Computed values

When Ti$_3$C$_2$H (space group P$\bar{3}$m1) is calculated with r²SCAN, the V/N is 10.1 Å³/atom.
We ran r2SCAN+rVV10 on LiCaI3 (space group R-3) and found that its V/N is 35.1 Å³/atom.
We ran r²SCAN on Ti5P3 (space group P63/mcm) and found that its V/N is 14.4 Å³/atom.
We ran HSE06 on Cd$_2$OS (space group I$\bar{4}$2d) and found that its V/N is 20.3 Å³/atom.
We ran r²SCAN on Ag$_2$HfS$_3$ (space group Cmce) and found that its V/N is 20.3 Å³/atom. As measured, it has a volume of 20.21 Å³/atom (diffraction).
When Ba$_5$Cr$_5$O$_{14}$ (space group P$\bar{3}$m1) is calculated with HSE06, the V/N is 14.1 Å³/atom.
When Y$_2$ZnS (space group Cmcm) is calculated with r²SCAN, the V/N is 22.4 Å³/atom.
When rock salt lanthanum monosulfide is calculated with r2SCAN+rVV10, the V/N is 25.2 Å³/atom. In experiments on LaS (Fm-3m), the volume is 24.24 Å³/atom (diffraction).
When bismuth magnesium titanate (Bi$_2$MgTiO$_6$) (space group R3) is calculated with r2SCAN+rVV10, the V/N is 12.4 Å³/atom.
We ran r²SCAN on zinc-blende MgSe (space group F-43m) and found that its V/N is 26.3 Å³/atom.
When KIrS2 (space group R-3m) is calculated with r²SCAN, the V/N is 20.0 Å³/atom.
When Ba$_3$SrN$_2$F$_2$ (space group Cm) is calculated with r²SCAN, the V/N is 21.9 Å³/atom.
When Mg5V2O10 (space group P21/m) (no spin) is calculated with r2SCAN+U+rVV10, the V/N is 11.3 Å³/atom.
When Ho$_2$Ta$_2$C$_3$ (space group C2/m) is calculated with r²SCAN, the V/N is 15.3 Å³/atom.
When defect chalcopyrite cadmium gallium telluride is calculated with r2SCAN+rVV10, the V/N is 32.0 Å³/atom. When CdGa2Te4 (I-4) is measured, the volume is 31.32 Å³/atom (diffraction).
We ran r²SCAN on β-AgVO3 (space group Cm) and found that its V/N is 12.5 Å³/atom. As measured, AgVO3 (C2/c) has a volume of 14.08 Å³/atom (diffraction).